Calculated properties

1. orthorhombic Ba2In2O5 in Ima2, no. 46, uniaxially strained by +2% along [100]: GGA-PBEsol unit cell dimension a 16.86 Å, unit-cell parameter b 6.084 Å, c lattice constant 5.923 Å, theoretical density 6.388 g/cm³, mean nearest-neighbor separation 2.211 Å, distance from indium to the closest atom in its first coordination shell 2.055 Å [lab value: Ba2In2O5 (Ima2): a = 16.754, b = 6.105, c = 5.973 Å (diffraction, on the paper's own axes)]
2. orthorhombic HfTiN in Cmmm, no. 65: GGA-PBEsol unit cell dimension a 6.959 Å, unit-cell parameter b 7.472 Å, c lattice constant 3.119 Å, theoretical density 9.844 g/cm³, mean nearest-neighbor separation 2.119 Å, distance from titanium to the closest atom in its first coordination shell 2.086 Å
3. trigonal IrCo2 in P-3m1, no. 164, +0.8% equibiaxial strain in (0001): GGA-PBEsol unit cell dimension a 2.630 Å, c lattice constant 12.06 Å, theoretical density 14.25 g/cm³, mean nearest-neighbor separation 2.464 Å, distance from iridium to the closest atom in its first coordination shell 2.557 Å, longest Ir–X distance (X = first-shell neighbor) 2.727 Å
4. PbSiCSn in R3m: rev-vdW-DF2 unit cell dimension a 3.309 Å, c lattice constant 52.84 Å, theoretical density 7.279 g/cm³, mean nearest-neighbor separation 2.390 Å, distance from silicon to the closest atom in its first coordination shell 1.835 Å, longest Si–X distance (X = first-shell neighbor) 1.993 Å
5. Ta2NbWO8 in C2/m, -1.2% biaxial strain in the (001) plane: GGA-PBE unit cell dimension a 9.838 Å, unit-cell parameter b 5.629 Å, c lattice constant 5.051 Å, theoretical density 9.103 g/cm³, mean nearest-neighbor separation 2.010 Å, distance from niobium to the closest atom in its first coordination shell 2.026 Å
6. Hf3ZrS5Se3 in Cm, +1% biaxial strain in the (100) plane: r²SCAN+D3(BJ) unit cell dimension a 24.84 Å, unit-cell parameter b 3.721 Å, c lattice constant 6.439 Å, theoretical density 5.905 g/cm³, mean nearest-neighbor separation 2.581 Å, distance from zirconium to the closest atom in its first coordination shell 2.563 Å
7. tetragonal Gd4Pt15Pd in P4/mmm, no. 123: PBE+U unit cell dimension a 4.116 Å, c lattice constant 20.56 Å
8. Ge7Si3 in R3m: GGA-PBE unit cell dimension a 4.012 Å, c lattice constant 49.09 Å, theoretical density 4.314 g/cm³, mean nearest-neighbor separation 2.436 Å, distance from germanium to the closest atom in its first coordination shell 2.433 Å, longest Ge–X distance (X = first-shell neighbor) 2.496 Å